Calculated properties

## ordered GaTe0.25Se0.25S0.5 (space group P3m1)
LDA results
minimum optical phonon frequency ω_min at the Γ point (imaginary modes negative): 15.20 cm-1

## hexagonal BaVSe3 (space group P63/mmc), alternating spin-up and spin-down (0001) planes
PBE results
lattice parameter along the a axis: 7.065 Å
c-axis lattice parameter: 5.841 Å
volumetric mass density: 5.593 g cm⁻³
nearest-neighbor distance averaged over all atoms: 2.723 Å
lab value: BaVSe3 (P63/mmc): a = 6.999, c = 5.862 Å (diffraction)

## InAlPAs (space group R3m), +1% biaxial strain in the (10-10) plane
GFN1-xTB (tight binding) results
strain-induced change in total energy: 1.320 meV per atom
average in-plane normal stress (+ tensile, − compressive): 0.881 GPa

## In2AlSb3 (space group Imm2)
PBEsol results
remark: doubtful: the gap is so narrow that the bands may be inverted
electron effective mass m*: 0.02 m₀

## Zn2SO (space group Cm), +3% shear strain between [001] and [100]
PBEsol results
directional harmonic mean hole mass ⟨1/mh*⟩⁻¹: 0.428 m₀
strain-induced change in total energy: 1.345 meV per atom
shearing stress: 0.947 GPa

## PbSrHfSnO6 (space group Pmmm), pressurized to 3 GPa
PBE results
remark: doubtful
electron effective mass m*: 0.52 m₀

## CaCd2As2 (space group P-3m1), -0.5% (0001) biaxial strain
PBEsol+D3 results
volume: 22.8 A^3/atom
lab value: unstrained CaCd2As2 (P-3m1): volume 23.99 Å³/atom (diffraction)

## magnesium sulfide (MgS) (space group F-43m), uniaxially strained by +0.75% along [111]
PBE+D3(BJ) results
strain-induced change in total energy: 0.292 meV per atom
stress along the uniaxial loading direction (positive for tension): 0.570 GPa

## ordered Ti1.5Zr0.5NbN3 (space group P3m1)
PBE results
volume: 10.4 A^3/atom

## ordered Sn0.125Ge0.875 (space group R3), +2.4% (0001) biaxial strain
GFN1-xTB (tight binding) results
volume: 23.3 A^3/atom

## Ga2Sb2Se3Te3 (space group C2/m)
PBEsol results
theoretical VBM–CBM gap: 0.00 eV

## AuZn2Ga2 (space group Ccc2), -1% (010) biaxial strain
MACE-MPA-0 (machine-learned potential) results
remark: doubtful: it relaxed to a cell whose proportions differ from the given one's by over 8%
strain-induced change in total energy: 0.844 meV per atom
average in-plane normal stress (+ tensile, − compressive): -0.753 GPa

## Mg3CoF8 (space group Cmmm), +2% (100) biaxial strain
PBEsol results
maximum local spin moment: 2.687 μB
average in-plane normal stress (+ tensile, − compressive): 4.669 GPa

## Ga2AlBAs4 (space group Pm)
PBE results
mean radius of the first coordination shell around the arsenic site: 2.360 Å

## Fe2Co3Pt3 (space group P4mm)
RPBE results
magnetization M: 1.48 Bohr magnetons per atom

## Ge11Sn (space group Cm)
PET-OMAD-S (machine-learned potential) results
minimum optical phonon frequency ω_min at the Γ point (imaginary modes negative): 40.26 cm-1

## NbRu3O8 (space group Cmmm)
SCAN results
density of electronic states g(E) within roughly 0.4 eV on either side of the Fermi level: 0.513 states/eV per atom

## ordered Ga0.75Al0.25N (space group P-43m), under biaxial strain of +1.6% in the (001) plane, other dimensions fixed
PET-MAD-S 1.6+D3(BJ) (machine-learned potential) results
strain-induced change in total energy: 7.547 meV per atom
average in-plane normal stress (+ tensile, − compressive): 6.614 GPa

## Pb3SO6 (space group Cmcm)
HSE06@PBE results
theoretical lowest direct bandgap: 3.916 eV

## SnSe, sheet, +1% biaxial strain in its plane
WC results
VBM depth below vacuum: 4.44 eV

## ordered Hg0.5Zn0.5SnO2 (space group P4/nmm)
LDA results
remark: doubtful: it includes the strain energy of another functional's geometry
E_form: -1.25 eV per atom

## bismuth (Bi) (space group Fm-3m)
LAK results
remark: doubtful: it includes the strain energy of another functional's geometry
energy per atom referenced to the C2/m structure: 273.7 meV per atom

## WGe2SiO8 (space group C2)
PET-OMat-S (machine-learned potential) results
minimum optical phonon frequency ω_min at the Γ point (imaginary modes negative): 35.12 cm-1

## Ga2S2Te (space group I41md), pressurized to 4 GPa
PBEsol results
minimum optical phonon frequency ω_min at the Γ point (imaginary modes negative): 42.98 cm-1

## PdNi3Si4 (space group Pm), [001] axis strained by +3.6%, remaining dimensions unchanged
r2SCAN results
nearest-neighbor distance averaged over all atoms: 2.327 Å
shortest Ni–neighbor distance in the first coordination shell: 2.259 Å
longest Ni bond length in the first coordination shell: 2.866 Å

## Dy2Ti3Ni7 (space group P-3m1)
PBE results
E_form: -0.28 eV per atom

## Sc5In2N7 (space group C2/m)
PBE results
lattice parameter along the a axis: 10.71 Å
b-axis lattice constant: 3.236 Å
c-axis lattice parameter: 9.732 Å
volumetric mass density: 5.471 g cm⁻³
nearest-neighbor distance averaged over all atoms: 2.248 Å
lattice angle β of the conventional cell: 96.28 deg

## Au2ZnSnSe4 (space group I-42m)
rev-vdW-DF2 results
remark: doubtful: it includes the strain energy of another functional's geometry
E_form: -0.15 eV per atom

## cubic spinel copper chromite, +0.75% (111) biaxial strain
PET-OMat-S (machine-learned potential) results
strain-induced change in total energy: 1.131 meV per atom
average in-plane normal stress (+ tensile, − compressive): 2.149 GPa

## ordered PTa0.5Nb0.5O4 (space group Pm)
HSE06@PBE results
theoretical VBM–CBM gap: 3.14 eV

## ordered W0.75Mo0.25Se1.75Te0.25 (space group P3m1), [1-100] axis strained by +3%, remaining dimensions unchanged
GFN1-xTB (tight binding) results
strain-induced change in total energy: 8.454 meV per atom
stress along the uniaxial loading direction (positive for tension): 4.523 GPa

## TaReAl10 (space group P312)
PET-OMat-S (machine-learned potential) results
remark: without LO-TO splitting
maximum zone-center phonon frequency (no LO-TO splitting): 382 cm-1